DFT results

DFT-PBEsol run on rocksalt MgS, under +3% shear between [110] and [001] finished: avg. NN distance rNN = 2.591 Å, min. Mg–1NN distance = 2.591 Å, first-shell Mg bond distance (max.) = 2.591 Å
GW (G0W0@PBE) run on B2 BrCs finished: calculated band-gap energy = 6.69 eV [measured: band gap 7.3 eV (CsCl type, mostly low-temperature values)]
DFT-PBEsol run on zincblende GaSb (F-43m) finished: V/N = 28.5 A^3/atom
DFT-PBE run on IrCuAl3 (P3m1) finished: calculated band-gap energy = 0.00 eV
DFT-PBEsol run on KS2Y (R-3m), under biaxial strain of -1.5% in the (0001) plane finished: Debye temperature from elastic wave velocities = 352.6 K
PET-OMat-S (machine-learned potential) run on RuO2 (P42/mnm), -0.5% uniaxial strain along [110] finished: strain energy = 0.355 meV per atom, uniaxial tensile stress (negative in compression) = -2.119 GPa
PET-OMat-S (machine-learned potential) run on AlB2N2P (P3m1) finished: formation energy from the elements = -0.63 eV/atom
DFT-PBEsol run on zinc-blende GaAs (F-43m) finished: bulk modulus = 69 GPa [measured: bulk modulus 75 GPa (cubic)]
DFT-PBEsol run on hexagonal close-packed Lu, [0001] axis strained uniaxially by +1% finished: product of resistivity and electron mean free path in the ab plane = 13.38 10⁻¹⁶ Ω m², (ρλ)_c = 5.860 10⁻¹⁶ Ω m², strain energy = 0.931 meV per atom, uniaxial tensile stress (negative in compression) = 0.939 GPa
PET-MAD-S 1.6 (machine-learned potential) run on RhRu (P-3m1) finished: softest optical mode frequency at q = 0 (negative if unstable) = 106.7 cm⁻¹
PET-OMat-S (machine-learned potential) run on hexagonal CW (P-6m2), pressurized to 2.5 GPa finished: V/N = 10.5 A^3/atom [measured: CW (P-6m2) at ambient pressure: volume 10.38 Å³/atom (diffraction)]
PBE0@PBE run on BeSe2Zn (R3m) finished: calculated minimum direct band gap = 4.129 eV